Calculated properties

hybrid DFT (HSE06) gives tetragonal Zn₂PdZr₂ in P4/mbm, no. 127 a computed electronic band gap of 0.00 eV.
DFT-PBEsol gives a (110)-oriented surface of orthorhombic Sr₂ZnPBi in Cmc2₁, no. 36 (8.5 Å slab) a computed electronic band gap of 0.41 eV.
DFT (LDA) predicts that a sheet of Hf2NbTe6 in C2/m (1 layer) (remark: doubtful: it includes the strain energy of another functional's geometry) has a heat of formation of -0.56 eV atom⁻¹.
DFT (r2SCAN) gives a (100)-oriented surface of tetragonal SmOBr in P4/nmm, no. 129 (3.9 Å slab) a CBM depth below vacuum of 5.65 eV.
r2SCAN+SOC gives the (110) surface of MgHf2Ir3 in P4/mmm (8.9 Å film) (remark: doubtful: it includes the strain energy of another functional's geometry) a specific surface energy of 1.96 J/m2.
hybrid DFT (HSE06) gives AgHgPS4 in Pc a computed largest gap near EF of 2.588 eV and a computed energy of the lowest unoccupied state relative to the highest occupied state of 2.588 eV. Experiment gives AgHgPS4 (Pc) a band gap of 2.63 eV (optical band gap).
DFT (r2SCAN) gives Ag substituting for Sn in D019 Ti3Sn in P63/mmc (8.33% Ag) (remark: doubtful: the average over energy may be far from the value at the Fermi level itself, and can even change the other way) a density of electronic states g(E) within roughly 0.4 eV on either side of the Fermi level of 1.083 states/eV per atom.
r2SCAN+rVV10 predicts that Mg substituting for Ca in CaRuO4 in I41/amd (1 in 6) has a total spin moment per cell of 0.000 Bohr magnetons and a largest single-site spin moment (m_max) of 0.892 Bohr magnetons.
OFR2 predicts that Hf_Ti in triclinic WNb₄TiC₄ in P1̄, no. 2 (site fraction 1/4) (remark: doubtful: it includes the strain energy of another functional's geometry) has a substitution energy of 0.17 eV.
DFT (r2SCAN) gives cubic ZnNiHfMg in F4̄3m, no. 216 a heat of formation of -0.25 eV atom⁻¹.
DFT (r2SCAN) gives neutral Va_Pt (next to 3 Ga) in hexagonal GaPt₂Mg₄Si in P6̄m2, no. 187 (32 atoms per supercell, pure elements as reference) (remark: doubtful) an E_form of 4.23 eV.
hybrid DFT (HSE06) predicts that Li_Mg in tetragonal In₉Mg₂Sr in P4/mmm, no. 123 (site fraction 1/8) (remark: doubtful) has a substitution energy of -0.41 eV.
PBEsol+DMFT predicts that neutral Va_Li (site 6 of 6) in triclinic CuLi₆B₄O₁₀ in P1, no. 1 (cell size N_atoms = 42) has a largest local d moment surviving at long times in the paramagnet of 0.825 Bohr magnetons and a maximum equal-time d-shell moment of 0.922 Bohr magnetons.
DFT (r2SCAN) predicts that monoclinic AuTlI₆ in C2/m, no. 12 has a heat of formation of -0.39 eV atom⁻¹.
mTASK gives Hg_Cu in monoclinic Ga₂Cu₂STe₃ in C2, no. 5 (site fraction 1/8) a computed largest gap near EF of 0.865 eV and a computed energy of the lowest unoccupied state relative to the highest occupied state of 0.000 eV.
hybrid DFT (HSE06) gives tetragonal Np₂Se₅ in P4₂/nmc, no. 137 a largest single-site spin moment (m_max) of 3.573 Bohr magnetons.